Simulation summary

Sr3Ag2Mg2P4 in P-3m1, (10-10)-plane biaxial strain: +1%
functional: r²SCAN
lattice parameter c: 15.73 Å
density ρ: 4.147 g cm⁻³
average nearest-neighbour interatomic distance: 2.744 Å
shortest bond length from Sr to its first coordination sphere: 3.166 Å
maximum distance from Sr to its first-shell neighbors: 3.705 Å
perpendicular strain ε⊥ along the (10-10) normal: -0.526 %

KCuTe in P63/mmc
functional: PBEsol
remark: doubtful
lattice parameter c: 10.01 Å
lab value: c = 9.95 Å

Ga3Al2N4P in R3m, (10-10)-plane biaxial strain: -0.5%
functional: r²SCAN
lattice parameter c: 40.54 Å
density ρ: 4.684 g cm⁻³
average nearest-neighbour interatomic distance: 1.951 Å
shortest bond length from N to its first coordination sphere: 1.886 Å
maximum distance from N to its first-shell neighbors: 1.986 Å
perpendicular strain ε⊥ along the (10-10) normal: 0.360 %

tungsten triselenide in Pbcm
functional: r²SCAN
remark: doubtful: two programs disagree under PBEsol
lattice parameter c: 7.838 Å

magnesium germanium nitride in R-3m, (10-10)-plane biaxial strain: -2%
functional: r²SCAN
lattice parameter c: 14.57 Å
density ρ: 5.696 g cm⁻³
average nearest-neighbour interatomic distance: 2.040 Å
shortest bond length from Mg to its first coordination sphere: 2.148 Å
maximum distance from Mg to its first-shell neighbors: 2.181 Å
perpendicular strain ε⊥ along the (10-10) normal: 0.877 %
lab value: unstrained MgGeN2 (Pna21): density = 4.41 g/cm³ (X-ray density, X-ray powder diffraction)

Al3B2As5 in R3m, (10-10)-plane biaxial strain: +2.4%
functional: HSE06
lattice parameter c: 48.05 Å
density ρ: 4.006 g cm⁻³
average nearest-neighbour interatomic distance: 2.258 Å
shortest bond length from B to its first coordination sphere: 2.093 Å
maximum distance from B to its first-shell neighbors: 2.303 Å
perpendicular strain ε⊥ along the (10-10) normal: -1.215 %

HgCu4 in I4/m, -2% uniaxial strain along [110]
functional: r²SCAN
lattice parameter c: 3.747 Å
density ρ: 11.37 g cm⁻³
average nearest-neighbour interatomic distance: 2.543 Å
shortest bond length from Cu to its first coordination sphere: 2.507 Å
maximum distance from Cu to its first-shell neighbors: 2.780 Å
average Poisson strain: 0.911 %

Rb2KTeH in P4/mmm, uniaxial strain ∥ [100]: +3%
functional: r²SCAN
lattice parameter c: 5.418 Å
density ρ: 3.259 g cm⁻³
average nearest-neighbour interatomic distance: 2.989 Å
shortest bond length from H to its first coordination sphere: 2.709 Å
maximum distance from H to its first-shell neighbors: 2.866 Å
average Poisson strain: -0.363 %

CaB2SiO6 in R-3, (11-20)-plane biaxial strain: +2%
functional: r²SCAN
lattice parameter c: 15.62 Å
density ρ: 3.179 g cm⁻³
average nearest-neighbour interatomic distance: 1.521 Å
shortest bond length from Si to its first coordination sphere: 1.778 Å
maximum distance from Si to its first-shell neighbors: 1.823 Å
perpendicular strain ε⊥ along the (11-20) normal: -0.974 %

ZnCN2 in R-3m, -2.4% biaxial strain in the (11-20) plane
functional: PBEsol
lattice parameter c: 13.66 Å
density ρ: 4.268 g cm⁻³
average nearest-neighbour interatomic distance: 1.445 Å
shortest bond length from C to its first coordination sphere: 1.229 Å
maximum distance from C to its first-shell neighbors: 1.229 Å
perpendicular strain ε⊥ along the (11-20) normal: 2.728 %

HfGeSe4 in I41/a, uniaxial strain ∥ [100]: +2.4%
functional: r²SCAN
lattice parameter c: 13.87 Å
density ρ: 6.808 g cm⁻³
average nearest-neighbour interatomic distance: 2.491 Å
shortest bond length from Hf to its first coordination sphere: 2.716 Å
maximum distance from Hf to its first-shell neighbors: 2.905 Å
average Poisson strain: -0.703 %

ordered InAs0.8Sb0.2 in R3m, uniaxial strain ∥ [11-20]: -1.5%
functional: r²SCAN
lattice parameter c: 53.88 Å
density ρ: 5.580 g cm⁻³
average nearest-neighbour interatomic distance: 2.657 Å
shortest bond length from In to its first coordination sphere: 2.634 Å
maximum distance from In to its first-shell neighbors: 2.830 Å
average Poisson strain: 0.427 %

Lu2C3N6 in R32, (10-10)-plane biaxial strain: +0.75%
functional: r²SCAN
lattice parameter c: 15.04 Å
density ρ: 4.664 g cm⁻³
average nearest-neighbour interatomic distance: 1.414 Å
shortest bond length from N to its first coordination sphere: 1.222 Å
maximum distance from N to its first-shell neighbors: 1.222 Å
perpendicular strain ε⊥ along the (10-10) normal: -1.167 %
lab value: unstrained Lu2C3N6 (R32): a = 6.273, c = 14.681 Å (293 K, diffraction)

Fr2HfF6 in P-3m1
functional: r²SCAN
remark: doubtful: two programs disagree under PBEsol
lattice parameter c: 5.068 Å

VNbWC3 in I4mm, uniaxial strain ∥ [100]: +0.5%
functional: r²SCAN
lattice parameter c: 13.05 Å
density ρ: 9.749 g cm⁻³
average nearest-neighbour interatomic distance: 2.099 Å
shortest bond length from Nb to its first coordination sphere: 2.102 Å
maximum distance from Nb to its first-shell neighbors: 2.309 Å
average Poisson strain: -0.136 %

Hf2ScN in P63/mmc, uniaxial strain ∥ [11-20]: +1.2%
functional: r²SCAN
lattice parameter c: 15.64 Å
density ρ: 9.707 g cm⁻³
average nearest-neighbour interatomic distance: 2.495 Å
shortest bond length from Sc to its first coordination sphere: 3.226 Å
maximum distance from Sc to its first-shell neighbors: 3.267 Å
average Poisson strain: -0.262 %